Calculated properties

compound	space group	theory	pressure coefficient of the highest-frequency mode [cm-1/GPa]	γ$_i$ of the highest-frequency mode	γ$_{min}$ for phonon modes with ω ≥ 50 cm-1	incompressibility [GPa]	measured
SrN2	I4/mmm	r2SCAN	4.0	0.19	0.19	72	bulk modulus 78 GPa (298 K, synchrotron powder XRD in a diamond-anvil cell)